{"compound": "Ge2BiNbO6", "space_group": "R3", "method": "rVV10", "remark": "without LO-TO splitting", "top zone-centre optical mode [1/cm]": 658}
{"compound": "LaCuS2", "space_group": "P3m1", "method": "PBEsol", "static relative permittivity": 16}
{"compound": "Ag2SiS3", "space_group": "Cc", "system": "-3% uniaxial strain along [010]", "method": "AM05", "E_strained − E_unstrained [meV/atom]": 3.454, "σ_uniaxial (tensile > 0) [GPa]": -1.699}
{"compound": "ordered CdSe0.2Te0.8", "space_group": "I-4", "method": "PBEsol", "remark": "doubtful", "Tr(κL)/3 at 300 K [W/m-K]": 4.913, "κL (⊥ c, 300 K) [W/m-K]": 4.941, "lattice thermal conductivity parallel to c (300 K) [W/m-K]": 4.858, "κl,avg (300 K, no isotope scattering) [W/m-K]": 4.965}
{"compound": "Tl2HSBr", "space_group": "P4mm", "system": "on the lattice of Tl2HSI", "method": "HSE06", "calculated minimum direct energy gap [eV]": 2.663}
{"compound": "TaMoW6", "space_group": "Cmmm", "method": "BLYP", "formation energy [eV/atom]": -0.1}
{"compound": "TiMoS3Se", "space_group": "Cm", "method": "optB88-vdW", "remark": "doubtful: it includes the strain energy of another functional's geometry", "formation energy [eV/atom]": -1.1}
{"compound": "Cs2ScInTe4", "space_group": "C2", "method": "LDA", "calculated electronic band gap [eV]": 1.8}
{"compound": "NbRhCu", "space_group": "I4mm", "method": "PET-OMat-S (machine-learned potential)", "average volume per atom [Å3/atom]": 15}
{"compound": "Ti2S", "space_group": "P63/mmc", "system": "on the lattice of Hf2S", "method": "r²SCAN+rVV10", "mean density of states in a window of roughly ±0.2 eV centred on EF [states/eV per atom]": 0.925}
{"compound": "HfRhPtGa", "space_group": "I-4m2", "method": "PET-OMat-S (machine-learned potential)", "lowest optical-branch frequency at the BZ center (negative for an imaginary mode) [1/cm]": 108.4}
{"compound": "Rb2NaZnF6", "space_group": "Fm-3m", "system": "on the lattice of K2NaZnF6", "method": "rMS-RPBEl", "remark": "doubtful: the average over energy may be far from the value at the Fermi level itself, and can even change the other way", "mean density of states in a window of roughly ±0.2 eV centred on EF [states/eV per atom]": 0.884}
{"compound": "SrAl2P2", "space_group": "R-3m", "method": "PBEsol", "remark": "without LO-TO splitting", "top zone-centre optical mode [1/cm]": 428}
{"compound": "Mo2ZrS3Te3", "space_group": "P3m1", "method": "r²SCAN+rVV10", "lowest optical-branch frequency at the BZ center (negative for an imaginary mode) [1/cm]": 19.32}
{"compound": "MoAs2", "space_group": "Fd-3m", "method": "PET-MAD-S 1.6 (machine-learned potential)", "formation energy [eV/atom]": 0.7}
{"compound": "V4WRu", "space_group": "Cmmm", "system": "-2% biaxial strain in the (001) plane", "method": "PET-MAD-S 1.6 (machine-learned potential)", "lowest optical-branch frequency at the BZ center (negative for an imaginary mode) [1/cm]": 160.3}
{"compound": "MgAgAs-type TiPtGe", "system": "+1.6% biaxial strain in the (001) plane, other dimensions held", "method": "AM05", "E_strained − E_unstrained [meV/atom]": 9.335, "average of the two in-plane principal stresses (tension taken as positive) [GPa]": 5.256}
{"compound": "BaIn2Ga2", "space_group": "I4/mmm", "system": "+1.2% biaxial strain in the (110) plane", "method": "PBEsol", "remark": "without LO-TO splitting", "top zone-centre optical mode [1/cm]": 205}
{"compound": "Ti3Mo2Pt", "space_group": "P4/mmm", "method": "HISS", "mean density of states in a window of roughly ±0.2 eV centred on EF [states/eV per atom]": 0.808}
{"compound": "HgCu4", "space_group": "I4/m", "system": "-2% uniaxial strain along [110]", "method": "PBEsol", "average volume per atom [Å3/atom]": 13}
{"compound": "BaPt2Ga2", "space_group": "I4/mmm", "system": "on the lattice of BaAu2Ga2", "method": "HSE06", "mean density of states in a window of roughly ±0.2 eV centred on EF [states/eV per atom]": 0.462}
{"compound": "La2RuAlO6", "space_group": "R-3", "method": "PBEsol", "polycrystalline transverse sound velocity [km/s]": 2.897, "θD^el [K]": 430.7}
{"compound": "ordered Sn0.5Ge0.5S0.25Te0.75", "space_group": "R3m", "system": "+3% biaxial strain in the (0001) plane, other dimensions held", "method": "PBEsol", "calculated minimum direct energy gap [eV]": 0.396}
{"compound": "Cs4OBrI", "space_group": "I4mm", "method": "optB88-vdW", "electron effective mass m* [mₑ]": 0.35}
{"compound": "2H-CuAlO2", "space_group": "P63/mmc", "system": "-3% uniaxial strain along [1-100]", "method": "MS-B86bl", "average volume per atom [Å3/atom]": 10, "experiment": "unstrained CuAlO2 (P63/mmc): volume 9.99 Å³/atom (diffraction)"}
{"compound": "Mn8N", "space_group": "Fm-3m", "method": "LDA (VWN)", "remark": "doubtful: the result may owe much to the strain of another method's geometry", "mean density of states in a window of roughly ±0.2 eV centred on EF [states/eV per atom]": 1.795, "DOS spin polarization near EF [%]": 17.54, "maximum site-projected spin moment [μ_B]": 3.206}
{"compound": "ordered Sn0.5Ge0.5", "space_group": "R-3m", "system": "-2% biaxial strain in the (0001) plane", "method": "HSE06", "mean density of states in a window of roughly ±0.2 eV centred on EF [states/eV per atom]": 0.110}
{"compound": "CaAl2Te4", "space_group": "P4/nbm", "system": "+1% biaxial strain in the (001) plane, other dimensions held", "method": "PBEsol", "remark": "doubtful", "mean electronic dielectric constant ε∞": 8.579, "directionally averaged long-wavelength refractive index": 2.929}
{"compound": "O1-NiO2", "space_group": "P-3m1", "system": "+1.2% shear strain between [1-100] and [0001]", "method": "MACE-MPA-0+D3(BJ) (machine-learned potential)", "remark": "doubtful: it relaxed to a cell whose proportions differ from the given one's by over 8%", "E_strained − E_unstrained [meV/atom]": 0.276, "τ [GPa]": 0.633}
{"compound": "Y6P3TeSe2", "space_group": "C2/m", "method": "vdW-DF3-opt1", "average volume per atom [Å3/atom]": 24}
{"compound": "BaAgBiS3", "space_group": "P21/m", "method": "SCAN+rVV10", "remark": "doubtful: it includes the strain energy of another functional's geometry", "formation energy [eV/atom]": -1.0}
{"compound": "CsBiSTe", "space_group": "R3m", "method": "SevenNet-l3i5 (machine-learned potential)", "B0 [GPa]": 26}